PBE+D3 run on SSb2Te2 (R3m) finished: hole effective mass (harmonic mean over directions) = 0.200 m_0, polycrystalline shear modulus in the Voigt-Reuss-Hill approximation = 23.02 GPa, modulus of elasticity (Hill average) = 57.58 GPa, second-order elastic constant C11 = 81.28 GPa, second-order elastic constant C12 = 26.24 GPa
GFN1-xTB (tight binding) run on zinc-blende SiGe (F-43m), +1.5% biaxial strain in the (001) plane finished: strain energy per atom = 3.603 meV per atom, average in-plane normal stress (+ tensile, − compressive) = 1.630 GPa
PBE+U run on cobalt indium fluoride CoIn2F8 (P21/c) finished: highest spin moment of any atom = 2.800 μB
AM05 run on CsLuTi2O6 (Amm2), at 4.5 GPa finished: electron effective mass = 1.49 m_0
vdW-DF2 run on Bi4BrCl3O4 (Amm2), (001)-plane biaxial strain: -1.5% finished: theoretical energy gap = 2.56 eV
WC run on InBN2 (P-6m2) finished: near-Fermi-level density of states (DOS, window half-width ≈ 0.2 eV) = 0.118 states/eV per atom
GW (G₀W₀@PBE) run on cubic PbTiO3 (Pm-3m), started as Pmmm finished: theoretical smallest direct gap = 2.829 eV
HSE06@PBE run on KAlMo2O8 (P-3m1), -1.2% biaxial strain in the (0001) plane finished: theoretical energy gap = 5.68 eV
DFT (LDA) run on Au3S2TaTe2 (Cmm2) finished: electron effective mass = 0.25 m_0
r2SCAN+rVV10 run on 1T-titanium diselenide (P-3m1), (0001)-plane biaxial strain: -3.6% (remark: without LO-TO splitting) finished: highest phonon wavenumber at q = 0 (without LO–TO splitting) = 331 cm-1
DFT-PBEsol run on magnesium zinc oxide MgZn6O7 (R3m), (0001)-plane biaxial strain: +1% finished: hole effective mass (harmonic mean over directions) = 0.505 m_0, strain energy per atom = 1.673 meV per atom, average in-plane normal stress (+ tensile, − compressive) = 2.441 GPa
rev-vdW-DF2 run on orthorhombic germanium monosulfide (Pnma) finished: cell length a = 10.59 angstrom, length of lattice vector b = 3.668 angstrom, mass density = 4.149 g/cm³, nearest-neighbor distance averaged over all atoms = 2.453 angstrom [measured: a = 10.44, b = 3.65, c = 4.3 Å (diffraction, on the paper's own axes), density 4.24 g/cm³ (single crystal, 298 K)]
Stillinger-Weber (force field) run on zinc-blende ZnS (F-43m), +1.5% [111] uniaxial strain finished: mean atomic volume = 19.8 Å³/atom [measured: unstrained ZnS (F-43m): volume 20.51 Å³/atom (diffraction)]
DFT-PBE run on magnesium zinc oxide MgZn7O8 (Pm), -1.6% [010] uniaxial strain finished: longest Mg–X distance (X = first-shell neighbor) = 1.993 angstrom, ⟨ε⊥⟩ = 0.548 %
DFT-r2SCAN run on TaCd3 (Pm-3m), +0.5% biaxial strain in the (001) plane finished: mass density = 11.05 g/cm³, nearest-neighbor distance averaged over all atoms = 3.014 angstrom, shortest Cd–X distance (X in the first shell) = 3.014 angstrom, longest Cd–X distance (X = first-shell neighbor) = 3.030 angstrom, out-of-plane strain normal to (001) = -0.551 %
DFT-HSE06 run on CaMn2Se3 (P-3m1) (remark: not the ground state) finished: net magnetic moment μ = 1.67 μ_B/atom